First-principles data

## Eu2O2Br (space group No. 12)
r²SCAN results
G-modulus: 25.3 GPa
Young's modulus E: 66.0 GPa
lateral contraction ratio ν: 0.30
density: 6.66 g/cm3
bulk modulus: 55.3 GPa
universal anisotropy index (5G_V/G_R + K_V/K_R − 6): 0.51

## Ca5Ge2P6 (space group No. 55)
r²SCAN results
formation energy per atom: -1.00 eV atom⁻¹

## V2Rh3Si (space group Cmmm)
r²SCAN results
plasma frequency ω_p: 3.00 eV
Fermi velocity v_F (rms): 3.36 ×10⁵ m/s
ρλ: 20.8 ×10⁻¹⁶ Ω m²
smallest intraband plasma frequency: 1.62 eV
highest plasma frequency ω_p in any direction: 4.04 eV
product of bulk resistivity and mean free path (ρ_0λ) along the optimal axis: 12.7 ×10⁻¹⁶ Ω m²

## La2S3 (space group Pnma)
r2SCAN+rVV10 results
average volume per atom: 25.0 Å^3/atom
lab value: volume 25.78 Å³/atom (diffraction)

## Ag2GeO2F2 (space group No. 12)
r²SCAN results
density: 7.00 g/cm3

## anatase hafnium oxide
r²SCAN results
average volume per atom: 14.0 Å^3/atom
lab value: HfO2 (P21/c): volume 11.53 Å³/atom (diffraction)

## InCu2RuY4 (space group No. 166), Mössbauer hyperfine parameters of 99Ru
r²SCAN results
Ru Mössbauer shift δ (w.r.t. Ru metal): 0.15 mm/s
nuclear quadrupole coupling constant of ruthenium: 0.35 mm/s
ruthenium electric field gradient (V_zz): 4.54 ×10²¹ V/m²
asymmetry parameter of the electric field gradient at Ru: 0.00

## Pt9CrNb2 (space group No. 123)
r²SCAN results
spontaneous magnetization: 0.27 T
spin polarization at the Fermi level: 36 %